Q: What does r2SCAN give for Co2FeNi2 (#139)?
A: The heat of formation is -0.05 eV/atom.

Q: What does r2SCAN+U+rVV10 give for Bi10MnTe7 (#164)?
A: The layer exfoliation energy is 27.4 meV/Å^2 and the exfoliation energy excluding the vdW contribution is 10.6 meV/Å^2.

Task: estimate the r2SCAN+rVV10 result for In9Se8 (#166).
Answer: heat of formation -0.54 eV/atom

Q: What does r2SCAN give for RePt2 (P63/mmc)?
A: The heat of formation is -0.08 eV/atom.

Q: What does PBEsol give for Sc2Zr3MoN6 (C2/m)?
A: The modulus of rigidity (G) is 164 GPa and the Young's modulus is 407 GPa.

Q: What does r2SCAN give for a (001)-oriented surface of BiHf4O16Zr3 (#1)?
A: The specific surface energy is 1.17 J m-2.

Task: estimate the r2SCAN+U result for a neutral missing O atom (VO) in Al2FeLi3O6 (#122).
Answer: ΔM_tot per vacancy 0.00 Bohr magnetons

Task: estimate the rev-vdW-DF2 result for OsRuS4 (#14).
Answer: density 7.75 g/cm^3 and decomposition energy (negative if stable) -1 meV atom⁻¹

Q: What does r2SCAN give for a (211)-oriented surface of tetragonal BMn2?
A: The meta-GGA (r2SCAN) adsorption energy for *H is -0.76 eV, the meta-GGA (r2SCAN) adsorption energy for *Cl is -1.68 eV and the difference in adsorption energies (H minus Cl) at the r²SCAN level is 0.93 eV.

Q: What does HSE06 give for Be(HCO3)2 (#15)?
A: The computed energy gap is 8.22 eV.

Task: estimate the the study of adsorption in BEEF-vdW (on RPBE's structures) result for a (114)-oriented surface of InPd2Y (#139) (slab: large).
Answer: BEEF-vdW ensemble uncertainty in the H adsorption energy 0.07 eV, σ(E_ads) of CO from the BEEF-vdW ensemble 0.18 eV and BEEF-vdW error estimate for the adsorption energy of H relative to that of CO 0.16 eV

Q: What does r2SCAN give for a (102)-oriented surface of BaCu2Si (#59)?
A: The workfunction is 2.19 eV.

Q: What does HSE06 give for O7Pa2Sr2 (#227)?
A: The computed minimum direct band gap is 2.94 eV.

Q: What does r2SCAN for the defects, against the other code's G0W0 band edges give for ordered Mg0.75Zn0.25O (#123)?
A: The p-type limit of EF − EV(G0W0) is 0.69 eV and the n-type Fermi-level limit below the G₀W₀ conduction band edge is 1.40 eV.

Task: estimate the r2SCAN result for La5O13Si3 (#176).
Answer: heat of formation -3.50 eV/atom

Task: estimate the r2SCAN result for Al2O12Si3Sr3 (#230).
Answer: total magnetic moment per atom 0.00 μ_B/atom

Task: estimate the r2SCAN result for a (111)-oriented surface of B6Ni20Zn3 (#225) (no spin).
Answer: specific surface energy 2.24 J m-2

Task: estimate the r2SCAN+rVV10 result for a (3-2-12)-oriented surface of AlB6Ba6BiO18 (#148).
Answer: depth of the conduction band minimum below the vacuum level in semilocal DFT 0.63 eV and ionization potential (semilocal DFT) 4.77 eV

Q: What does r2SCAN+U give for PbMo2O8 (I-4)?
A: The cell volume per atom is 12.9 Å³ per atom.

Task: estimate the r2SCAN result for Ag14AlSn (#38).
Answer: cell volume per atom 17.6 Å³ per atom

Task: estimate the HSE06 result for InGaAl2Te6 (P1).
Answer: computed energy gap 1.25 eV

Task: estimate the r2SCAN+rVV10 result for a (211)-oriented surface of ClIn (#121).
Answer: specific surface energy 0.27 J m-2

Task: estimate the HSE06 result for AsO4Tl3 (#31).
Answer: computed minimum direct band gap 3.88 eV, bandgap calculated with spin–orbit coupling (SOC) 3.23 eV, density 6.92 g/cm^3 and decomposition energy (negative if stable) 44 meV atom⁻¹

Task: estimate the r2SCAN result for LuO3Ti (#148).
Answer: modulus of rigidity (G) 68 GPa and Young's modulus 182 GPa

Q: What does r2SCAN give for the (11-20) surface of Co3BeAl2 (P-3m1) (no spin)?
A: The specific surface energy is 2.73 J m-2.

Q: What does r2SCAN give for BeO2Zn (#26)?
A: The computed minimum direct band gap is 3.17 eV.

Task: estimate the HSE06 result for CF3N2O3S2Se2 (#14).
Answer: computed energy gap 1.95 eV

Q: What does G0W0 from r2SCAN, with the vacuum from r2SCAN give for the (100) surface of Cs2Rb2BaSrTh2O8 (Pma2)?
A: The electron affinity from one-shot GW is -2.43 eV and the IP (G0W0, most stable surface) is 2.95 eV.

Task: estimate the r2SCAN+rVV10 result for AsSc2Si (#63).
Answer: cell volume per atom 19.3 Å³ per atom

In experiments on O3Y2 (Ia-3), the volume is 14.91 Å³/atom (diffraction).
Q: What does HSE06 give for cubic O3Y2 (#206)?
A: The cell volume per atom is 14.8 Å³ per atom.

Q: What does r2SCAN give for AgBa2O5Ta (#63)?
A: The K0 is 102 GPa.

Q: What does HSE06 give for BiGa16In7N24 (#6)?
A: The computed energy gap is 1.26 eV.